First-principles data

At the G₀W₀@r2SCAN level, cadmium indium aluminum telluride (CdInAlTe4) (space group No. 82) shows a calculated fundamental band gap from G₀W₀ of 2.44 eV.
At the DFT-r2SCAN level, hafnium gallium carbide (Hf4GaC3) (space group No. 194) shows a shear elastic modulus of 144 GPa and a Young's modulus E of 343 GPa.
According to DFT-r2SCAN, the Zr3BN(001) surface (space group No. 63) has a work function Φ of 3.5 eV.
According to DFT-HSE06, rynersonite (calcium metatantalate) has a cell volume per atom of 12 Å³/atom. In the lab, it shows a volume of 12.41 Å³/atom (diffraction).